[PBEsol] Pt2SSe3, sheet, +1% biaxial strain in its plane: calculated Eg^dir = 1.482 eV
[HSE06@PBE] monoclinic GaAlO3, -1.2% biaxial strain parallel to (010): calculated Eg^dir = 4.964 eV [experiment: GaAlO3 (alloy, R-3c): band gap 6.45 eV (film, XPS energy-loss onset)]
[HSE06@PBE] CdZnSeTe in R3m, #160, +1.5% uniaxial strain parallel to [1-100]: calculated Eg^dir = 1.471 eV
[r2SCAN+rVV10] PbZrO3 in I4/m: calculated Eg^dir = 2.649 eV
[HSE06@PBE] GaBNP in P-6m2, #187, +2.4% biaxial strain parallel to (0001): calculated Eg^dir = 0.888 eV
[GW (G0W0 from PBE)] NaBiTi2O6 in P4mm, #99: calculated Eg^dir = 4.179 eV [experiment: Bi0.5Na0.5TiO3 (rhombohedral perovskite, R3c): band gap 3.3 eV]
[LAK] Ba2Ag2CTe in P-6m2, #187: calculated Eg^dir = 0.368 eV
[HSE06@PBE] HgCd2S3 in P63mc: calculated Eg^dir = 1.239 eV
[PBE0@PBE] CaGa2ZrO6 in I-42m, #121, P = 5 GPa: calculated Eg^dir = 5.444 eV
[r2SCAN] CdHgSSe in Pmm2, +2.4% biaxial strain in the (001) plane: calculated Eg^dir = 0.254 eV
[RPBE+D3] SnGeSi2O8 in Cmmm, #65, +0.8% biaxial strain parallel to (001): calculated Eg^dir = 2.134 eV
[PBE] Al3PAs2 in Imm2, #44: calculated Eg^dir = 1.613 eV
[PBE0@PBE] HgZnS2 in P3m1, at 1 GPa: calculated Eg^dir = 1.939 eV
[PW91] Sb2SeTe2, sheet, in-plane strain: -3%, biaxial: calculated Eg^dir = 0.921 eV
[PBE0@PBE] MoWS4 in P-6m2, #187, +1% biaxial strain parallel to (0001): calculated Eg^dir = 2.794 eV [experiment: unstrained Mo0.5W0.5S2 (alloy, 2H, P63/mmc): smallest direct gap 1.94 eV (80 K, reflectance spectroscopy)]
[PBE+D3(BJ)] W3MoS6Se2 in Imm2, +1% biaxial strain in the (010) plane: calculated Eg^dir = 1.096 eV
[PBE0@PBE] Al2SeS in P-3m1, #164: calculated Eg^dir = 3.790 eV
[PBE] K2PtH4 in I4/mmm, #139, uniaxial [100] strain of -2.4%, laterally clamped: calculated Eg^dir = 2.655 eV
[GW (G0W0 from PBE)] LuNbO4 in P-4m2, at 5 GPa (remark: doubtful: the step to a band edge, which was taken from another method's bands, may not hold here): calculated Eg^dir = 1.475 eV
[GW (G0W0 from PBE)] Ga5P3As2 in R3m, -2.25% biaxial strain in the (0001) plane: calculated Eg^dir = 1.803 eV [experiment: GaP0.6As0.4 (alloy, F-43m): smallest direct gap 2.16 eV (polycrystal, 1e+17 carriers per cm³, 300 K, electroreflectance)]
[PBEsol] Ga3AlN4 in P-43m, #215, biaxially strained by +2% in the (001) plane, cell otherwise fixed: calculated Eg^dir = 1.986 eV [experiment: Ga3AlN4 (alloy, P63mc): band gap 3.95 eV (film, 106 nm, 300 K, spectroscopic ellipsometry)]
[LDA] In6GaAs7 in R3m, #160, +1% biaxial strain parallel to (0001) (remark: doubtful: the gap is so narrow that the bands may be crossed or inverted): calculated Eg^dir = 0.053 eV
[optB88-vdW] ZrCl4 in P2/c, #13, -3% uniaxial strain parallel to [100]: calculated Eg^dir = 3.392 eV
[HSE06@PBE] Zn2SSe in P3m1, #156, -1.5% uniaxial strain parallel to [11-20]: calculated Eg^dir = 2.417 eV
[PBE] willemite-II Si3N4 in I-43d, #220, +1% biaxial strain parallel to (001): calculated Eg^dir = 4.163 eV [experiment: unstrained Si3N4 (Fd-3m): band gap 5.05 eV]
[HSE06] InAlO3 in R3c, #161: calculated Eg^dir = 4.084 eV
[HSE06@PBE] Bi2O2Se in R3m, on the lattice of Bi2O2Te: calculated Eg^dir = 1.754 eV
[HSEsol] Mg4TiN4 in P-43m, #215, cell parameters taken from Mg4ZrN4: calculated Eg^dir = 3.608 eV
[RPBE] Zn3S2Se in P3m1, #156, +3.6% biaxial strain parallel to (0001): calculated Eg^dir = 1.600 eV
[PBEsol0] MgSnN2 in R3m: calculated Eg^dir = 1.201 eV [experiment: MgSnN2 (alloy, Fm-3m): band gap 2.3 eV]
[PBEsol] monoclinic Ba2BiTaO6: calculated Eg^dir = 2.556 eV [experiment: Ba2BiTaO6 (R-3): band gap 3.2 eV (film, 40 nm, optical absorption)]
[HSE06] InAlPSb in R3m, #160, cell parameters taken from InAlAsSb: calculated Eg^dir = 0.652 eV